{"formula": "Eu3Co2H12", "sg": "P-3m1, trigonal", "xc": "HSE06", "calculated Eg [eV]": 1.4}
{"formula": "TaV2Si6", "sg": "C222", "xc": "r²SCAN", "calculated Eg [eV]": 0.0}
{"formula": "Ca2PdAlO6", "sg": "P2_1/c, monoclinic", "xc": "HSE06", "calculated Eg [eV]": 0.0}
{"formula": "La3EuZr4O14", "sg": "R-3m, rhombohedral", "xc": "r²SCAN", "calculated Eg [eV]": 0.7}
{"formula": "TiPdP", "sg": "Pnma, orthorhombic", "xc": "r²SCAN", "calculated Eg [eV]": 0.0}
{"formula": "Ca8Mn5Ti3O24", "sg": "P4/mmm, tetragonal", "xc": "HSE06", "calculated Eg [eV]": 1.8}
{"formula": "Be2(BO3)(OH)·H2O", "sg": "Cc", "xc": "HSE06", "calculated Eg [eV]": 7.5}
{"formula": "RbNa2AsS4", "sg": "I-42m, tetragonal", "xc": "HSE06", "calculated Eg [eV]": 3.2}
{"formula": "Ti3VPd12", "sg": "P4/mmm, tetragonal", "xc": "r²SCAN", "calculated Eg [eV]": 0.0}
{"formula": "Zr2CoRhBi2", "sg": "Pm, monoclinic", "xc": "HSE06", "calculated Eg [eV]": 1.0}
{"formula": "ZrRh2Ir", "sg": "P4/mmm", "xc": "r²SCAN", "calculated Eg [eV]": 0.0}
{"formula": "CoRuZnGa", "sg": "I-4m2, tetragonal", "xc": "r²SCAN", "calculated Eg [eV]": 0.0}
{"formula": "Au2RuF8", "sg": "P-1, triclinic", "xc": "HSE06", "calculated Eg [eV]": 0.4}
{"formula": "Cs2Ga6Ge3Te14", "sg": "P-3m1, trigonal", "xc": "HSE06", "calculated Eg [eV]": 1.0}
{"formula": "Rb3KIn2I6", "sg": "C2/m", "xc": "r2SCAN+rVV10", "calculated Eg [eV]": 3.0}
{"formula": "β-AgVO3", "sg": "Cm, monoclinic", "xc": "GW (G₀W₀@r2SCAN)", "calculated Eg [eV]": 2.8}
{"formula": "Bi2OS2", "sg": "Cmc2_1, orthorhombic", "experimental value": "Bi2OS2 (tetragonal layered, CeOBiS2 type, P4/nmm): band gap = 0.99 eV (powder, diffuse reflectance)", "xc": "HSE06", "calculated Eg [eV]": 2.0}
{"formula": "CsPmIn2Br6", "sg": "R3", "xc": "HSE06", "remark": "4f levels left out", "calculated Eg [eV]": 3.8}
{"formula": "Cu(C4H4N2)(SCN)", "sg": "P2_1, monoclinic", "xc": "HSE06", "calculated Eg [eV]": 2.5}
{"formula": "MnIn2Ti2S6", "sg": "C2/m, monoclinic", "xc": "r²SCAN", "calculated Eg [eV]": 0.0}
{"formula": "Ba6IrIn2", "sg": "P2_1/c, monoclinic", "xc": "r²SCAN", "calculated Eg [eV]": 0.0}
{"formula": "Ti3MoAl", "sg": "Cmcm", "xc": "r²SCAN", "calculated Eg [eV]": 0.0}
{"formula": "BaRh2O6", "sg": "P-31m, trigonal", "xc": "HSE06", "calculated Eg [eV]": 1.4}
{"formula": "Ba2InAsO", "sg": "P2_1/m, monoclinic", "xc": "HSE06", "calculated Eg [eV]": 1.0}